According to r2SCAN+D4, the (100) surface of GeSeS [P21/c] has an E_vac − E_VBM of 6.29 eV.
At the a learned potential, on a structure that the potential relaxed and DFT didn't level, TlCu2VO5 [P4mm] shows a volume after relaxation with a machine-learning interatomic potential instead of DFT of 14.78 Å³/atom, an energy of formation ΔEf from a machine-learned interatomic potential at the geometry optimized with that potential rather than DFT of -1.312 eV atom⁻¹ and a MLP-predicted formation energy with respect to competing phases for a structure relaxed by the MLP only, without DFT of 119 meV/atom.
According to derived from a search for surface states (r2SCAN), CuGaW2O8 [P2/c] has a fraction of the bulk semilocal band gap retained at the surface of 100 %.
According to r2SCAN meta-GGA, Li₃VS₄ [I4̄2m, No. 121] has a total magnetic moment per atom of 0.00 Bohr magnetons per atom.
At the r2SCAN meta-GGA level, Zr₄V₂W₃Re₃ [R3̄m, No. 166] shows a total magnetic moment per atom of 0.00 Bohr magnetons per atom.
At the r2SCAN meta-GGA level, NaHf3N4 [P63mc] shows a total magnetic moment per atom of 0.00 Bohr magnetons per atom.
According to the study of adsorption in HSE06+D4 (starting from r2SCAN's structures), the (001) surface of AuHf30SbC15TeBr28 [Cm] has a ΔE_ads(OH) at the HSE06-D4 level of -0.23 eV.
According to r2SCAN meta-GGA, CdPtO2(OH)2 [C2/m] has a bulk elastic modulus of 110 GPa.
At the r2SCAN meta-GGA level, BaYGaTaN₃ [Cmcm, No. 63] shows a γ (most stable face and termination) of 0.44 J/m^2 and a work function of the most stable termination of the lowest-energy surface of 1.27 eV.
According to r2SCAN+rVV10, pyrite-type MgSe₂ [Pa3̄, No. 205] has a total magnetic moment per atom of 0.00 Bohr magnetons per atom.
At the HSE06 hybrid DFT level, Y4N2Te3 [C2/m] shows a calculated smallest direct band-gap energy Eg,dir of 1.63 eV and a calculated SOC-corrected band gap of 1.04 eV.
According to r2SCAN+rVV10, Pt₃Rh₆Se₁₆ [P3m1, No. 156] has a modulus of rigidity (G) of 36 GPa and a Young's modulus of elasticity of 92 GPa.
According to r2SCAN meta-GGA, BaZnSi [P6₃/mmc, No. 194] has an atomic volume of 26.9 Å³/atom. Measurements on it find a volume of 26.90 Å³/atom (diffraction).
At the r2SCAN meta-GGA level, NiAl3 [Cmcm] shows a modulus of rigidity (G) of 53 GPa and a Young's modulus of elasticity of 138 GPa. As measured, NiAl3 (Pnma) has a Young's modulus of 138 GPa (single crystal, whisker, along its axis, median).
At the r2SCAN meta-GGA level, LaNi₂Ir₃ [Cm, No. 8] shows a calculated E_gap of 0.00 eV.
At the r2SCAN meta-GGA level, Ni₃Pt₂Ga₁₀ [R3̄m, No. 166] shows an atomic volume of 15.8 Å³/atom.
According to the study of a defect (r2SCAN+rVV10, against HSE06's band edges), a hydrogen interstitial defect (Hᵢ) in CuAu₂TaTe₄ [I222, No. 23] has a ΔHf of the defect at EF = E_VBM + Eg/2 in its most favorable growth limit of 1.41 eV.
At the r2SCAN+U level, La₂AlCrO₆ [R3̄, No. 148] shows an E_f of -3.45 eV atom⁻¹.
At the HSE06 hybrid DFT level, Sn₂Nb₂O₇ [Fd3̄m, No. 227] shows a calculated smallest direct band-gap energy Eg,dir of 1.76 eV and a calculated SOC-corrected band gap of 1.52 eV. As measured, it has a band gap of 2.3 eV (powder, diffuse reflectance absorption edge).
According to r2SCAN+U+rVV10, Cr₁₈Si₅O₃₃(CH₃)₅(BO₃) [P3, No. 143] has a calculated smallest direct band-gap energy Eg,dir of 2.04 eV.
At the HSE06 hybrid DFT level, Th2CdZnAs2N2 [Pccm] shows a calculated E_gap of 1.36 eV.
At the HSE06 hybrid DFT level, graphitic zinc monoxide shows a calculated E_gap of 2.73 eV. In experiments on ZnO (phase not stated), the band gap is 3.2 eV (near room temperature).
According to TDDFT on the F centre (PBE0, in an embedded cluster), Cs₂SrF₄ [I4/mmm, No. 139] has a TDDFT ⟨E_abs⟩ of the F center of 2.56 eV, a lowest F-center absorption energy (TDDFT) of 2.31 eV and a F-band splitting from TDDFT of 0.77 eV.
At the r2SCAN meta-GGA level, RaBe₂As₂ [I4/mmm, No. 139] shows a density of 6.31 g/cm^3, a decomposition energy ΔEd (compound minus competing phases) of -62 meV/atom and a cohesive energy of 3.67 eV atom⁻¹.